crystal, space group, case, experiment, functional, remark, result
BaCoRh4P2, "Immm, no. 71", -, -, r2SCAN, -, enthalpy of formation -0.6 eV atom⁻¹
VNbWRu3, "P4mm, no. 99", -, -, PBEsol, -, average DOS within approximately ±0.2 eV of the Fermi level 0.977 states/eV per atom
SrHgAs, "P-6m2, no. 187", on the lattice of SrAuAs, -, revTPSS, -, average DOS within approximately ±0.2 eV of the Fermi level 0.539 states/eV per atom; mean magnitude of the group velocity on the Fermi surface 5.464 10⁵ m/s
GaNBr, C2/m, -, -, HSE06, -, theoretical E_g (direct) 3.303 eV; hole eff. mass (directional harmonic avg.) 0.566 m0
In3Ga4AlN8, "Pm, no. 6", -, -, PBEsol, -, hole eff. mass (directional harmonic avg.) 0.333 m0; 50th-percentile optical transition energy 6.105 eV
Ga4Al4Te3SeS4, "P3m1, no. 156", "-4.5% uniaxial strain along [11-20], other dimensions held", -, r2SCAN+D3(BJ), doubtful, hole eff. mass (directional harmonic avg.) 0.275 m0
calcium diiodide, "Pnma, no. 62", -, "CaI2 (hexagonal, P-3m1): density = 3.96 g/cm³", PBEsol, -, density 4.048 g/cm3; mean distance to the closest neighbouring atom 3.097 Å; unit-cell edge length a 15.15 Å; lattice parameter b 4.486 Å; length of lattice vector c 7.094 Å; average nearest-neighbor distance at the 7-coordinate Ca site 3.298 Å
CoB, Pnma, "+1.5% biaxial strain in the (100) plane, other dimensions held", -, PBEsol, -, "average DOS within approximately ±0.2 eV of the Fermi level 0.196 states/eV per atom; strain energy per atom 7.817 meV per atom; average in-plane normal stress (+ tensile, − compressive) 10.92 GPa"
CrGa, "Pm-3m, no. 221", -1.6% uniaxial strain along [111], -, PBEsol, -, unit-cell edge length a 3.008 Å; density 7.432 g/cm3; mean distance to the closest neighbouring atom 2.571 Å; shortest bond length from Cr to its first coordination sphere 2.571 Å; d_max from Cr to its first coordination shell 2.616 Å; strain averaged over the two transverse directions 0.346 %
Sr2Ti3O8, C2/m, -, -, PBEsol, -, enthalpy of formation -3.2 eV atom⁻¹
Sn2Pb5Si, "Pmm2, no. 25", -, -, vdW-DF2, -, V/N 44 Å³ per atom
IrPtNiGa, "P4/nmm, no. 129", -, -, PBEsol, -, V/N 13 Å³ per atom
Li2Ga2Se3Te, "C2, no. 5", -, -, vdW-DF3-opt2, -, V/N 25 Å³ per atom
CrPd3, "I4/mmm, no. 139", at 10 GPa, -, PBEsol, -, average DOS within approximately ±0.2 eV of the Fermi level 1.175 states/eV per atom; electron spin polarization in an energy window around E_F 57.51 %; maximum atom-resolved spin moment 2.467 μ_B
PdNb2S6, -, nanosheet, -, PBEsol, -, average DOS within approximately ±0.2 eV of the Fermi level 0.158 states/eV per atom
NaPbCoH6, "F-43m, no. 216", -, -, PBEsol, -, V/N 10 Å³ per atom
CSe2, P42/mnm, -, -, rVV10, -, bulk modulus K 8 GPa
VZn2, C2/m, on the lattice of VAu2, -, r2SCAN, -, electron spin polarization in an energy window around E_F 44.49 %; maximum atom-resolved spin moment 2.637 μ_B
MgCdZn4O6, "P3, no. 143", -1.5% biaxial strain in the (0001) plane, -, PBEsol, -, V/N 12 Å³ per atom
RbSmO2, "R-3m, no. 166", -, volume = 18.23 Å³/atom (diffraction), PBEsol, -, V/N 18 Å³ per atom
Cu4P3S4, "P-1, no. 2", -2.4% biaxial strain in the (001) plane, -, PBEsol, -, V/N 17 Å³ per atom
Au2AgCu2Ga2, "C2/m, no. 12", -, -, LDA, -, average DOS within approximately ±0.2 eV of the Fermi level 0.257 states/eV per atom
SnCo2SeS2, C2/m, -, -, PET-OMat-S (machine-learned potential), -, V/N 17 Å³ per atom
bismuth(III) telluride, "P-3m1, no. 164", +2% biaxial strain in the (0001) plane, unstrained Bi2Te3 (R-3m): smallest direct gap = 0.18 eV, PBEsol+D3(BJ), -, theoretical E_g (direct) 0.445 eV